Calculations on AlNbO4 (aluminum niobate) (C2/c) with HSE06 yield a computed band gap of 4.21 eV.
Calculations on a (001)-oriented B1 indium arsenide surface (11.3 Å thick film) with PBEsol+D3(BJ) yield a work function of 4.56 eV. In the lab, InAs (F-43m) shows a work function of 4.55 eV (300 K, photoelectric emission).
Calculations on BaI4 (P-1) with optB88-vdW yield a hole mass (harmonic mean over directions) of 1.697 m_e.
With LDA, we obtain for a (10-10)-oriented Y3IrPd2Al3 surface (P-62m) (12.1 Å thick film) (remark: doubtful: it includes the strain energy of another functional's geometry) a surface energy of 1.66 J/m².
With r²SCAN, we obtain for a (11-20)-oriented InAl2PSb2 surface (P3m1) (8.5 Å thick film) an electron affinity of 3.99 eV.
With PET-OMat-S+D3(BJ) (machine-learned potential), we obtain for the (010) surface of MgHg2Te3 (Cc) (6.9 Å film) a surface energy of 0.38 J/m².
With PBEsol, we obtain for Ga replacing Au in Ba3Au2In7 (R-3m) (x_Ga = 16.7%) a density of states within about 0.4 eV of the Fermi level of 0.460 states/eV per atom.
Calculations on CeTi2O6 (P-31m) with SevenNet-l3i5 (machine-learned potential) yield a volume of 12.4 Å³ per atom. In experiments on CeTi2O6 (C2/c), the volume is 12.28 Å³/atom (diffraction).
Calculations on a (10-10)-oriented AuNiBi2 surface (P-3m1) (15.0 Å thick film) with HSEsol+SOC yield a work function of 4.26 eV.
With HSE06+D3(BJ), we obtain for a 2D sheet of ZrS2Br2 (P-1) (2 monolayers) a mean electron mass of 2.90 electron masses.
With PBEsol+DMFT, we obtain for Hf replacing W in WMn4Ru (F-43m) (1-in-4 replacement) a largest lasting moment of a d shell in the paramagnet of 0.465 μB and a largest instantaneous moment of a d shell of 2.064 μB.
Calculations on a (100)-oriented Cu3Sn surface (I4/mmm) (7.7 Å thick film) with PET-MAD-S 1.6 (machine-learned potential) yield a surface energy of 1.15 J/m².